At the r2SCAN level, Ga1 In6 P7 (R3) shows a formation energy per atom of -0.4 eV/atom.

At the LDA level, F1 I3 Sn1 (Pnma) (at a pressure of 4.5 GPa) (remark: doubtful: the gap is so narrow that the bands may be crossed or inverted) shows a calculated VBM–CBM gap of 0.0 eV.

At the r²SCAN+D3(BJ) level, Zr3Pt2S7Se3 (P3m1) shows a formation energy per atom of -1.2 eV/atom.

At the HSE06 level, Al4 Cu1 Pt2 (C2/m) shows a cell volume per atom of 15 A^3/atom.

According to r2SCAN, Au1 Ce1 Ge1 (P63mc) ((11-20) in-plane biaxial strain of -0.8%) has a magnetization M of 0.3 μB per atom.

At the r2SCAN level, Co1 Ge2 Ta1 (P4/nmm) shows a formation energy per atom of -0.2 eV/atom.

According to SevenNet-0 (machine-learned potential), As7 In8 Sb1 (R3) has a bulk modulus B0 of 45 GPa.

According to PBEsol, MgCuAlTe3 (Cm) has a cell volume per atom of 29 A^3/atom.

When Cd1 O3 Ti1 (Pna21) is measured, the volume is 11.03 Å³/atom (diffraction). According to r2SCAN, Cd1 O3 Ti1 (Pnma) has a cell volume per atom of 11 A^3/atom.

According to r2SCAN, Cu2 K2 S1 Te1 (Amm2) has a calculated smallest direct gap of 1.667 eV.

According to vdW-DF-cx, Nb1 S8 Ta5 (Pm) (at a pressure of 4.5 GPa) has a D(E) averaged from about 0.4 eV below to about 0.4 eV above EF of 0.385 states/eV per atom.

At the HISS level, Ge1 Hf4 Si2 Zn1 (P-6m2) shows a calculated VBM–CBM gap of 0.0 eV.

At the PBEsol level, Fe3 Mn1 Ni7 Pt1 (Pmmm) shows a vL (polycrystal) of 5.834 km/s, a shear sound speed (polycrystalline) of 3.158 km/s and a θD^el of 468.4 K.

At the rev-vdW-DF2 level, Al3 B5 N8 (P-6m2) (at a pressure of 6 GPa) shows a calculated VBM–CBM gap of 0.0 eV.

According to HSE06, F6 Mn1 Na2 (P-31m) (opposite spins on successive (11-20) layers) has a cell volume per atom of 13 A^3/atom.

According to HSE06, gadolinium aluminum garnet (Gd3Al5O12) has a magnetization M of 1.1 μB per atom.

At the r2SCAN level, Ag1 Cs2 F6 Rh1 (Fm-3m) shows a CBM effective mass of 0.98 m0.

According to PBEsol, Hf1 S3 Sr1 (Cmcm) has a cell volume per atom of 23 A^3/atom.

According to N12, S1 Se9 Ta4 W1 (R3m) has a D(E) averaged from about 0.4 eV below to about 0.4 eV above EF of 0.530 states/eV per atom.

According to r2SCAN, Al1 Fe4 Si2 V1 (R3m) (-1.6% uniaxial deformation along [0001]) has a cell length a of 3.941 Å, a c-axis length of 37.96 Å, a mass density of 6.976 g/cc, a mean nearest-neighbour distance of 2.332 Å, a shortest Fe–X distance (X in the first shell) of 2.284 Å and a d_max from Fe to its first coordination shell of 2.827 Å.

According to SCAN+rVV10, S1 Se5 Sn2 Ta1 (P3m1) (remark: doubtful: it includes the strain energy of another functional's geometry) has a formation energy per atom of -0.5 eV/atom.

According to r2SCAN, Hf1 O8 Zr3 (Pmm2) has a formation energy per atom of -3.8 eV/atom.

At the SOGGA level, In3 Mn2 Ni1 (P4/mmm) shows a cell volume per atom of 16 A^3/atom.

According to OFR2, Pd7Li3 (C2/m) (remark: doubtful: it includes the strain energy of another functional's geometry) has a formation energy per atom of -0.3 eV/atom.

According to r2SCAN, Cd1 F6 Mo1 (R-3) (+1.6% equibiaxial strain in (0001), other strain components zero) has a mean nearest-neighbour distance of 1.995 Å, a shortest Mo–X distance (X in the first shell) of 1.961 Å and a d_max from Mo to its first coordination shell of 1.961 Å.

At the MACE-MPA-0 (machine-learned potential) level, InAl2B2Sb4P (Imm2) shows a formation energy per atom of 0.1 eV/atom.

According to PET-OMat-S (machine-learned potential), KNaLiNiO2 (I-4m2) (remark: without LO-TO splitting) has a top zone-centre optical mode of 648 cm^-1.

According to LDA, Al5 Ni3 Pt2 (P4/mmm) has a D(E) averaged from about 0.2 eV below to about 0.2 eV above EF of 0.383 states/eV per atom.

At the r2SCAN level, Al1 C2 Nb5 (P-6m2) (using the Zr5AlC2 cell parameters) shows a D(E) averaged from about 0.2 eV below to about 0.2 eV above EF of 0.850 states/eV per atom.

According to PBEsol, Al4 La2 Li3 Mg1 (P-4m2) (remark: without LO-TO splitting) has a top zone-centre optical mode of 441 cm^-1.

At the PBEsol level, ZrPt2Si2 (I4/mmm) (remark: without LO-TO splitting) shows a top zone-centre optical mode of 551 cm^-1.

At the r2SCAN level, Pb2 S1 Se3 Sn2 (P3m1) (at a pressure of 1.5 GPa) (remark: doubtful) shows a CBM effective mass of 0.24 m0.